r2SCAN meta-GGA run on Pd₆PtSi (space group R3̄, no. 148) finished: volume = 15.2 Å³/atom
r²SCAN+rVV10 run on CsYSeS (space group P3̄m1, no. 164) finished: volume = 30.2 Å³/atom
r²SCAN+U run on Ca₃Co₂O₇ (space group Cmc2₁, no. 36) finished: volume = 10.9 Å³/atom
r2SCAN meta-GGA run on RhSb (space group P6₃/mmc, no. 194) finished: volume = 19.2 Å³/atom [lab value: RhSb (Pnma): volume = 18.23 Å³/atom (diffraction)]
r2SCAN meta-GGA run on MgSO₃ (space group R3̄, no. 148) finished: volume = 11.8 Å³/atom
r2SCAN meta-GGA run on Na3PaS4 (space group Cmmm) finished: volume = 22.9 Å³/atom
r2SCAN meta-GGA run on VRh₂Pt₃ (space group Fddd, no. 70) finished: volume = 14.4 Å³/atom
r2SCAN meta-GGA run on CaNiCuAs₂ (space group I4̄m2, no. 119) finished: volume = 16.9 Å³/atom
r²SCAN+rVV10 run on C₃₀H₂₂Cl₆N₆Pd (space group P1̄, no. 2) finished: volume = 11.3 Å³/atom
r²SCAN+rVV10 run on (H₃O)AsF₆ (space group P1̄, no. 2) finished: volume = 9.7 Å³/atom
r2SCAN meta-GGA run on SrNiSn (space group P4/nmm, no. 129) finished: volume = 25.1 Å³/atom
r2SCAN meta-GGA run on TmPdGa₂ (space group Cmcm, no. 63) finished: volume = 17.8 Å³/atom [lab value: volume = 17.85 Å³/atom (diffraction)]
r²SCAN+rVV10 run on C₉H₁₃N₅O₃ (space group P1̄, no. 2) finished: volume = 8.5 Å³/atom
r2SCAN meta-GGA run on KEu(SO₄)₂ (space group P3̄m1, no. 164) finished: volume = 16.7 Å³/atom
r²SCAN+rVV10 run on C₇H₅O₂Cl (space group P1̄, no. 2) finished: volume = 10.4 Å³/atom [lab value: volume = 11.37 Å³/atom (296 K, diffraction)]
r2SCAN meta-GGA run on TiRhPd₂ (space group P4/mmm, no. 123) finished: volume = 14.5 Å³/atom
r2SCAN meta-GGA run on SrCaAu (space group Pnma, no. 62) finished: volume = 31.6 Å³/atom
r2SCAN meta-GGA run on Fe₂Sn₁₃ (space group P1̄, no. 2) finished: volume = 26.7 Å³/atom
r²SCAN+U+rVV10 run on K2CoBr4 (space group P21/m) finished: volume = 32.0 Å³/atom
r2SCAN meta-GGA run on LaTaN₃ (space group P2₁/c, no. 14) finished: volume = 13.7 Å³/atom
r2SCAN meta-GGA run on CrRu3Ga2 (space group P4/mmm) finished: volume = 13.3 Å³/atom
r2SCAN meta-GGA run on Sr₂RhZrO₆ (space group Fm3̄m, no. 225) finished: volume = 13.0 Å³/atom
r2SCAN meta-GGA run on Li₂Sn₂S₃ (space group C2/m, no. 12) finished: volume = 21.9 Å³/atom
r2SCAN meta-GGA run on AmTeO₅ (space group P1̄, no. 2) finished: volume = 13.7 Å³/atom
r2SCAN meta-GGA run on Pd₂ZnIn₂ (space group P3̄m1, no. 164) finished: volume = 18.4 Å³/atom
r2SCAN meta-GGA run on La₅Ge₃F (space group I4/mcm, no. 140) finished: volume = 26.8 Å³/atom
r2SCAN meta-GGA run on RbCu₃O₂ (space group P3̄m1, no. 164) finished: volume = 19.4 Å³/atom
r2SCAN meta-GGA run on NaBa₄B₁₀O₁₈ClF₂ (space group P2₁/c, no. 14) finished: volume = 12.3 Å³/atom [lab value: volume = 12.23 Å³/atom (296 K, diffraction)]
r2SCAN meta-GGA run on MgHf₂CoIr₂Al₂ (space group P4̄m2, no. 115) finished: volume = 15.7 Å³/atom
r2SCAN meta-GGA run on Zr₂B (space group R3̄m, no. 166) finished: volume = 17.0 Å³/atom
r²SCAN+rVV10 run on C₈H₁₄ClN₃O₄S (space group P2₁, no. 4) finished: volume = 9.4 Å³/atom
r2SCAN meta-GGA run on Sc₅Zr₃N₈ (space group R3̄m, no. 166) finished: volume = 11.6 Å³/atom